Within r2SCAN+U, Ni₈FeO₉ (I4/mmm, #139) is found to have a largest atomic moment of 3.42 μB, a magnetisation of 0.00 T and a lead of parallel spins over the best other order of -102 meV per magnetic atom.
Within r2SCAN+rVV10, GdIn₁₅Te₈Se₁₆ (Cm, #8) (remark: the magnetic order is undecided) is found to have a largest atomic moment of 7.00 μB, a magnetisation of 0.06 T and a lead of parallel spins over the best other order of 0.0 meV per magnetic atom.
Within r²SCAN, Ti₅Ir₄ (P3̄m1, #164) (remark: the magnetic order is undecided) is found to have a largest atomic moment of 0.31 μB, a magnetisation of 0.06 T, a size of the spin polarisation at Fermi level of 59 % and a lead of parallel spins over the best other order of 0.0 meV per magnetic atom.
CuAl₃O₆ (R3̄, #148) was studied in r2SCAN+U (remark: the magnetic order is undecided), where its largest atomic moment equals 1.03 μB, its magnetisation equals 0.27 T and its lead of parallel spins over the best other order equals 0.0 meV per magnetic atom.
Within r2SCAN+U+rVV10, Cu₁₃O₇ (C2/c, #15) (remark: the magnetic order is undecided) is found to have a largest atomic moment of 0.30 μB, a magnetisation of 0.05 T, a size of the spin polarisation at Fermi level of 100 % and a lead of parallel spins over the best other order of 0.0 meV per magnetic atom.
Within r²SCAN, Ba3ZnO (I4/mcm) is found to have a largest atomic moment of 0.28 μB, a magnetisation of 0.00 T, a size of the spin polarisation at Fermi level of 0.00 % and a lead of parallel spins over the best other order of -42 meV per magnetic atom.
Within r²SCAN, UCo₃Be₂ (P6/mmm, #191) is found to have a largest atomic moment of 1.95 μB, a magnetisation of 0.01 T and a size of the spin polarisation at Fermi level of 38 %.
Within r²SCAN, Fe2AlB2 (P2/m) is found to have a largest atomic moment of 1.59 μB, a magnetisation of 0.79 T, a size of the spin polarisation at Fermi level of 81 % and a lead of parallel spins over the best other order of 16 meV per magnetic atom. Measurements on Fe2AlB2 (Cmmm) find a net moment of 0.48 μB/atom (at 2 K, by magnetometry, on a single crystal). Measurements on Fe2AlB2 (orthorhombic Fe2AlB2 type, Cmmm) find an ordered moment of 1.4 μB (for Fe, neutron powder diffraction).
dicalcium ruthenate (Pbca, #61) was studied in r²SCAN, where its largest atomic moment equals 1.10 μB, its magnetisation equals 0.00 T and its lead of parallel spins over the best other order equals -2 meV per magnetic atom. Experiment gives Ca2RuO4 (Pbca) an ordered moment of 1.3 μB (S-Pbca (insulating), for Ru, neutron powder diffraction).
Within r2SCAN+U, MgNbWO₆ (P2₁2₁2, #18) (remark: the magnetic order is undecided) is found to have a largest atomic moment of 0.38 μB, a magnetisation of 0.11 T and a lead of parallel spins over the best other order of 0.0 meV per magnetic atom.
Within r²SCAN, Mg₂FeIr₂ (C2/m, #12) is found to have a largest atomic moment of 3.09 μB, a magnetisation of 0.00 T, a size of the spin polarisation at Fermi level of 0.00 % and a lead of parallel spins over the best other order of -68 meV per magnetic atom.
Within r²SCAN, LaNi₇Pt₅₆ (Fm3̄m, #225) is found to have a largest atomic moment of 1.25 μB, a magnetisation of 0.24 T, a size of the spin polarisation at Fermi level of 22 % and a lead of parallel spins over the best other order of 14 meV per magnetic atom.